Computed values

With DFT (LDA), we obtain for Sc2GaN3 (space group P-3m1, trigonal) a calculated electronic band gap of 0.7 eV.
With DFT-PBEsol, we obtain for Sn3V3P8 (space group P-6, hexagonal) (at 1 GPa) a calculated electronic band gap of 0.0 eV.
With DFT-PBEsol, we obtain for AlGaS3 (space group R32, rhombohedral) a V/N of 18 Å³ per atom.
Calculations on A15 Mo3Al (-2.4% biaxial strain in the (001) plane) with PET-OMAD-S (machine-learned potential) yield an E(ε) − E(0) of 29.36 meV atom⁻¹ and an average in-plane stress (tensile positive) of -13.85 GPa.
With PET-OMat-S (machine-learned potential), we obtain for ordered Ta0.5Nb0.5MoC (space group P3m1, trigonal) (P3m1 order with 30% unlike pairs) an elastic stiffness constant C44 of 89.57 GPa, a highest Γ-point phonon frequency of the simulation cell of 654.9 cm-1 and a configurational energy relative to the ordered P3m1 structure containing 40% unlike pairs of -2.800 meV atom⁻¹.
Calculations on α-NaAlO2 with DFT-PBEsol yield a ΔHf of -2.6 eV per atom. When NaAlO2 (Pna21) is measured, the formation enthalpy is -1137.3 kJ/mol (298 K).
With DFT-PBEsol, we obtain for ordered KTa0.5Nb0.5O3 (space group Pm, monoclinic) (-2.25% biaxial strain in the (001) plane, other dimensions held) a mean nearest-neighbor separation of 2.082 Å, a smallest first-neighbour distance of potassium of 2.721 Å and a longest K–neighbour distance in the first coordination sphere of 2.872 Å.
Calculations on ordered Sc0.5In0.5N (space group Pmmn, orthorhombic) with DFT-PBE yield a calculated electronic band gap of 1.7 eV.
Calculations on BiSbTe3 (space group P21/m, monoclinic) with PBE+D3(BJ) yield a density of 7.258 g/cm3, a mean nearest-neighbor separation of 3.034 Å, a unit-cell parameter a of 7.501 Å, a b lattice parameter of 4.327 Å, a c lattice constant of 10.36 Å and a ∠(a, c) of the conventional cell of 103.9 degrees.
With DFT (r2SCAN), we obtain for zincblende GaAs (-1.5% biaxial strain in the (001) plane) a V/N of 22 Å³ per atom. In experiments on unstrained GaAs (F-43m), the volume is 22.59 Å³/atom (diffraction).
With DFT-PBE, we obtain for a nanosheet of WSe2 (on the lattice of WS2) an ionization energy of 4.9 eV.
With GLLB-SC, we obtain for Sr2AlNbO6 (space group P4/mmm, tetragonal) a calculated electronic band gap of 2.2 eV.
With PBE+D3(BJ), we obtain for ordered W0.5Mo0.5SeTe (space group P3m1, trigonal) a V/N of 22 Å³ per atom.
Calculations on ordered PbZr0.5Ti0.5O3 (space group I4mm, tetragonal) with SCAN (remark: doubtful: it includes the strain energy of another functional's geometry) yield a ΔHf of -2.7 eV per atom.
With hybrid DFT (HSE06), we obtain for a nanosheet of SnPtS4 (+0.5% biaxial strain in its plane) an EA of 4.6 eV.
Calculations on ordered Pb3Hg0.5Zn0.5Se4 (space group P2/m, monoclinic) with MACE-MPA-0 (machine-learned potential) yield a V/N of 30 Å³ per atom.